Simulation summary

According to r2SCAN, Sr2IrO4 (space group P4/mmm) (-1% biaxial strain in the (100) plane) has a largest single-site spin moment (m_max) of 1.673 μ_B, an energy difference ΔE with respect to the unstrained lattice of 2.090 meV atom⁻¹ and an average in-plane stress (tensile positive) of -1.789 GPa. Experimentally, unstrained Sr2IrO4 (tetragonal layered perovskite, I41/acd) has an ordered moment of 0.208 μB (single crystal, for Ir, 4 K, single-crystal neutron diffraction).

According to r2SCAN+rVV10, Ta2TiYO8 (space group P2, monoclinic) has a largest single-site spin moment (m_max) of 0.850 μ_B.

At the optB88-vdW level, CoCl2 (space group Fm-3m, cubic) (remark: not the ground state) shows a largest single-site spin moment (m_max) of 2.470 μ_B and a ΔE relative to R-3m of 328.7 meV atom⁻¹. Measurements on CoCl2 (rhombohedral, R-3m) find an ordered moment of 3.1 μB (for Co, neutron diffraction).

According to HSEsol, SnMnF6 (space group P-1, triclinic) has a largest single-site spin moment (m_max) of 4.446 μ_B.

According to HSE06, Ni3PtO6 (space group R3, rhombohedral) (remark: not the ground state) has a largest single-site spin moment (m_max) of 1.674 μ_B.

According to LDA, CrLaH6 (space group R-3m, rhombohedral) has a largest single-site spin moment (m_max) of 2.457 μ_B.

According to MS0, VNbBr6 (space group P-31m, trigonal) has a largest single-site spin moment (m_max) of 2.422 μ_B.

According to LDA+U, FeNa2GeS4 (space group C2, monoclinic) (parallel spins) has a largest single-site spin moment (m_max) of 3.308 μ_B.